{"compound": "Mg6O8Ti", "space_group": "Fm-3m, cubic", "system": "Ga_Mg defect, with 16.7% gallium", "method": "DFT (PBEsol)", "theoretical maximum gap around the Fermi energy [eV]": 2.792, "theoretical energy gap between occupied and unoccupied states [eV]": 0.000}
{"compound": "zincblende SZn", "space_group": "F-43m, cubic", "system": "Pt_Zn defect, sublattice concentration 1/16", "method": "PBE0", "remark": "doubtful: the run may have ended in a false, metastable or unconverged electronic or spin state", "theoretical maximum gap around the Fermi energy [eV]": 1.582, "theoretical energy gap between occupied and unoccupied states [eV]": 0.000, "experiment": "undoped SZn (zincblende, F-43m): band gap = 3.8 eV (direct)"}
{"compound": "W4STe7", "space_group": "Pm", "method": "TM", "theoretical maximum gap around the Fermi energy [eV]": 0.671, "theoretical energy gap between occupied and unoccupied states [eV]": 0.671}
{"compound": "In5NP4", "space_group": "I-4, tetragonal", "system": "neutral N_P defect, 30-atom supercell", "method": "hybrid DFT (HSE06)", "theoretical maximum gap around the Fermi energy [eV]": 0.605, "theoretical energy gap between occupied and unoccupied states [eV]": 0.605}
{"compound": "LuH2O2Cl", "space_group": "P21/m", "system": "neutral Lu vacancy, 24-atom cell", "method": "TM", "theoretical maximum gap around the Fermi energy [eV]": 3.661, "theoretical energy gap between occupied and unoccupied states [eV]": 0.360}
{"compound": "AsH2MnO5", "space_group": "C2/c, monoclinic", "system": "neutral V_O defect (next to 1 As and 1 Mn), 36-atom supercell", "method": "RS-DDH", "remark": "not the ground state", "theoretical maximum gap around the Fermi energy [eV]": 2.849, "theoretical energy gap between occupied and unoccupied states [eV]": 2.849, "total magnetic moment per cell [μ_B]": 16, "max. atomic spin moment ms [μ_B]": 3.483}
{"compound": "La2LuO6Y", "space_group": "P21/c, monoclinic", "system": "Mg_Lu defect, sublattice concentration 1/4", "method": "DD-PBE0", "remark": "doubtful: the k-mesh, or the interpolation on it, may be too coarse", "theoretical maximum gap around the Fermi energy [eV]": 6.087, "theoretical energy gap between occupied and unoccupied states [eV]": 0.296}
{"compound": "AuKMgSe2", "space_group": "P2/c, monoclinic", "system": "neutral V_Mg defect, 30-atom supercell", "method": "hybrid DFT (HSE06)", "theoretical maximum gap around the Fermi energy [eV]": 1.810, "theoretical energy gap between occupied and unoccupied states [eV]": 1.810}
{"compound": "ordered Sn0.75Ge0.25Se", "space_group": "Pm, monoclinic", "system": "Bi_Se defect (site 1 of 4), sublattice concentration 1/16", "method": "hybrid DFT (HSE06)", "theoretical maximum gap around the Fermi energy [eV]": 0.632, "theoretical energy gap between occupied and unoccupied states [eV]": 0.000}
{"compound": "ordered In0.2Al0.8N", "space_group": "I-4, tetragonal", "system": "Ge_N defect (next to 3 Al and 1 In), sublattice concentration 1/20", "method": "PBE0-1/3", "remark": "doubtful", "theoretical maximum gap around the Fermi energy [eV]": 2.290, "experiment": "In0.2Al0.8N (alloy, P63mc): band gap = 4.44 eV (film, in the basal plane, 300 K, spectroscopic ellipsometry)"}
{"compound": "CuZnGaSe3", "space_group": "Cm", "system": "Cd substituting for Zn, 1 in 6", "method": "evGW@r2SCAN", "theoretical maximum gap around the Fermi energy [eV]": 0.693, "theoretical energy gap between occupied and unoccupied states [eV]": 0.693}
{"compound": "Mg2N2Sr", "space_group": "P4mm, tetragonal", "system": "neutral Li_i defect, 30-atom supercell", "method": "revTPSS", "theoretical maximum gap around the Fermi energy [eV]": 0.978, "theoretical energy gap between occupied and unoccupied states [eV]": 0.000}
{"compound": "GaO4Ta", "space_group": "Cmmm, orthorhombic", "method": "DFT (r2SCAN)", "theoretical maximum gap around the Fermi energy [eV]": 2.541, "theoretical energy gap between occupied and unoccupied states [eV]": 2.541, "experiment": "GaO4Ta (P2/c): band gap = 4.61 eV (powder, diffuse reflectance)"}
{"compound": "InTe", "system": "neutral V_Te defect in a sheet, 36-atom supercell", "method": "hybrid DFT (HSE06)", "theoretical maximum gap around the Fermi energy [eV]": 1.013, "theoretical energy gap between occupied and unoccupied states [eV]": 1.013}
{"compound": "In2O8SnTe", "space_group": "Cmmm, orthorhombic", "system": "Bi_Sn defect, sublattice concentration 1/4", "method": "DFT (PBEsol)", "theoretical maximum gap around the Fermi energy [eV]": 0.652, "theoretical energy gap between occupied and unoccupied states [eV]": 0.000}
{"compound": "Sr2OsO6", "space_group": "P-3", "system": "Sc substituting for Sr, 1 in 6", "method": "DFT (r2SCAN)", "theoretical maximum gap around the Fermi energy [eV]": 1.079, "theoretical energy gap between occupied and unoccupied states [eV]": 0.000}
{"compound": "HfMg2O10Ti3", "space_group": "Cm, monoclinic", "system": "neutral V_O defect (site 4 of 10), 48-atom supercell", "method": "hybrid DFT (HSE06)", "theoretical maximum gap around the Fermi energy [eV]": 3.134, "theoretical energy gap between occupied and unoccupied states [eV]": 1.384}
{"compound": "Cd6HgTe7", "space_group": "P1, triclinic", "system": "Sb_Te defect (site 1 of 7), sublattice concentration 1/14", "method": "hybrid DFT (HSE06)", "theoretical maximum gap around the Fermi energy [eV]": 0.980, "theoretical energy gap between occupied and unoccupied states [eV]": 0.000}
{"compound": "I6KMnSb", "space_group": "P312, trigonal", "method": "DFT (r2SCAN)", "theoretical maximum gap around the Fermi energy [eV]": 2.432, "theoretical energy gap between occupied and unoccupied states [eV]": 2.432}
{"compound": "InLaOSe2", "space_group": "Aem2, orthorhombic", "system": "neutral V_La defect, 30-atom supercell", "method": "DFT (r2SCAN)", "theoretical maximum gap around the Fermi energy [eV]": 0.812, "theoretical energy gap between occupied and unoccupied states [eV]": 0.000}
{"compound": "wolframite-type InO4V", "method": "GW (G₀W₀@r2SCAN)", "theoretical maximum gap around the Fermi energy [eV]": 3.162, "theoretical energy gap between occupied and unoccupied states [eV]": 3.162}
{"compound": "Mg2InCr3S8", "space_group": "R-3m", "system": "Ag substituting for Mg, 1 in 4", "method": "hybrid DFT (HSE06)", "remark": "not the ground state", "theoretical maximum gap around the Fermi energy [eV]": 1.421, "theoretical energy gap between occupied and unoccupied states [eV]": 0.000, "total magnetic moment per cell [μ_B]": 17, "max. atomic spin moment ms [μ_B]": 3.060}
{"compound": "CsNb3O10Sr2", "space_group": "P4/mmm, tetragonal", "system": "neutral V_Sr defect, 32-atom supercell", "method": "hybrid DFT (HSE06)", "remark": "doubtful: the moment doesn't fit the electron count, so bands are partly filled on this k-mesh", "theoretical maximum gap around the Fermi energy [eV]": 1.995, "theoretical energy gap between occupied and unoccupied states [eV]": 0.000, "total magnetic moment per cell [μ_B]": 1.5, "max. atomic spin moment ms [μ_B]": 0.407}
{"compound": "ordered In0.75Ga0.25P", "space_group": "R3m, rhombohedral", "method": "SG4", "theoretical maximum gap around the Fermi energy [eV]": 0.525, "theoretical energy gap between occupied and unoccupied states [eV]": 0.525, "experiment": "In0.75Ga0.25P (P63mc): band gap = 1.6 eV (nanostructure, 10 K, photoluminescence assigned to band-to-band emission)"}